First-principles data

r2SCAN+rVV10 predicts that ZrIBr [C2/m] has a cell volume per atom of 29 A^3/atom.
In the lab, BiTaO4 (Pnna) shows a volume of 13.72 Å³/atom (diffraction). HSE06 gives BiTaO4 [C2/c] a cell volume per atom of 13 A^3/atom.
Experiment gives Li2In2GeSe6 (Cc) a volume of 25.68 Å³/atom (296 K, diffraction). r2SCAN+rVV10 gives Li2In2GeSe6 [Cc] a cell volume per atom of 26 A^3/atom.
r²SCAN gives RuRhSi2 [P21] a cell volume per atom of 13 A^3/atom.
r²SCAN gives Mg5InGa [P4/mmm] a cell volume per atom of 22 A^3/atom.
r²SCAN gives SrLa2Ga2O7 [I4/mmm] a cell volume per atom of 13 A^3/atom.
r2SCAN+rVV10 predicts that CaMg5Sb4 [I-4m2] has a cell volume per atom of 29 A^3/atom.
r²SCAN gives TiTaMo3S10 [Cm] a cell volume per atom of 19 A^3/atom.
r²SCAN predicts that MgPtSi [F-43m] has a cell volume per atom of 17 A^3/atom.
r2SCAN+rVV10 predicts that Ba2ScSbO6 [Fm-3m] has a cell volume per atom of 14 A^3/atom.
r²SCAN predicts that MgPtRh2O6 [Cmmm] has a cell volume per atom of 11 A^3/atom.
r²SCAN predicts that ThCu2Bi2 [P-3m1] has a cell volume per atom of 25 A^3/atom.
HSE06 gives CsCu2SCl [R-3m] a cell volume per atom of 36 A^3/atom.
r2SCAN+D4 gives Ag2TeBr6 [R-3] a cell volume per atom of 30 A^3/atom.
PBEsol gives Y2SbTe5 [Amm2] a cell volume per atom of 29 A^3/atom.
r²SCAN gives LuVOs [Imma] a cell volume per atom of 17 A^3/atom.
r²SCAN gives RhBe3 [P63/mmc] a cell volume per atom of 9 A^3/atom.
r2SCAN+rVV10 predicts that KNi2Te3 [R-3m] has a cell volume per atom of 27 A^3/atom.
r2SCAN+rVV10 gives In13N3 [P3m1] a cell volume per atom of 22 A^3/atom.
r2SCAN+U gives Li2MnO2F [C2/m] a cell volume per atom of 9 A^3/atom.
r2SCAN+rVV10 gives Mg(ClO2)2 [P21/c] a cell volume per atom of 14 A^3/atom.
r2SCAN+rVV10 predicts that Ga2TeS2 [I41md] has a cell volume per atom of 25 A^3/atom.
r2SCAN+rVV10 predicts that TiNb2MoHg [I4mm] has a cell volume per atom of 18 A^3/atom.
r2SCAN+rVV10 predicts that Li5AgBr6 [P3m1] has a cell volume per atom of 25 A^3/atom.